Calculated properties

Within PBEsol, TiGe$_{2}$O$_{6}$ (space group No. 5) (+1.5% uniaxial strain along [001]) is found to have an E$_{strained}$ − E$_{unstrained}$ of 0.385 meV per atom and a σ (uniaxial, tension positive) of 0.784 GPa.
ZrTi$_{2}$VC$_{4}$ (zirconium titanium vanadium carbide) (space group No. 47) (-3.6% biaxial strain in the (001) plane) was studied in PBE, where its lattice parameter a equals 2.987 Å, its b-axis lattice constant equals 4.252 Å, its lattice parameter c equals 6.345 Å, its crystal density equals 5.893 g/cm3, its mean nearest-neighbor separation equals 2.112 Å and its shortest Ti–X distance (X in the first shell) equals 2.127 Å.
Within r2SCAN, a 2D form of MgSnS$_{2}$ (magnesium tin sulfide) (+2% uniaxial strain along a shortest lattice vector) (remark: doubtful) is found to have an electron band mass of 0.48 mₑ.
InGaAs$_{2}$ (indium gallium arsenide) (space group No. 156) was studied in PBE0, where its calculated energy band gap equals 1.1 eV. In experiments on Ga0.5In0.5As (alloy, F-43m), the band gap is 0.72 eV (polycrystal, 300 K, direct, n = 5e16 to 2.5e18 cm-3, photoconductivity).
Within PBE, AgBiO$_{2}$ (silver bismuth oxide) (space group No. 166) is found to have a crystal density of 9.101 g/cm3, a mean nearest-neighbor separation of 2.475 Å, a lattice parameter a of 3.603 Å, a lattice parameter c of 16.98 Å and a mean O-site bond distance (CN = 6) of 2.519 Å.
CrO$_{3}$ (chromium oxide) (space group No. 40) (-3.6% biaxial strain in the (001) plane) was studied in r²SCAN+rVV10, where its cell volume per atom equals 13 A^3/atom. When unstrained CrO3 (Ama2) is measured, the volume is 14.71 Å³/atom (diffraction).
Within PBE, the Nb-Ti compound NbTi (space group No. 221) is found to have a near-Fermi-level density of states (DOS, window half-width ≈ 0.2 eV) of 2.041 states/eV per atom and a mean carrier speed at the Fermi energy of 3.759 10⁵ m/s.
Within PBEsol, Cr$_{4}$Na$_{4}$PAs$_{3}$ (space group No. 25) (+2.4% uniaxial strain along [001]) is found to have a longest Na–neighbour distance in the first coordination sphere of 3.663 Å and an average Poisson strain of -0.612 %.
Within r2SCAN, Cd$_{4}$P$_{6}$ICl (space group No. 5) is found to have a cell volume per atom of 23 A^3/atom.
Within PBE, the Mo-W compound MoW$_{3}$ (space group No. 40) is found to have a heat of formation of 0.1 eV atom⁻¹.
InGa3O6 (space group R3) was studied in PBE, where its cell volume per atom equals 11 A^3/atom.
Within PET-MAD-S 1.6 (machine-learned potential), InGaSb$_{2}$ (indium gallium antimonide) (space group No. 156) (remark: without LO-TO splitting) is found to have a top zone-centre optical mode of 205 cm^-1.
Within PBE, wurtzite SnC is found to have a calculated energy band gap of 1.0 eV.
Within GLLB-SC, BN (space group No. 187) (-3% biaxial strain in the (0001) plane) is found to have an electron band mass of 0.76 mₑ.
cubic CdCsCl$_{3}$ (+2% biaxial strain in the (001) plane) was studied in PBE+D3, where its calculated energy band gap equals 1.7 eV. When unstrained CdCsCl3 (P63/mmc) is measured, the optical gap is 4.75 eV (optical absorption).
chalcopyrite ZnSiAs$_{2}$ (-2% biaxial strain in the (100) plane) was studied in PBEsol (remark: doubtful), where its static dielectric constant ε$_{0}$ equals 14.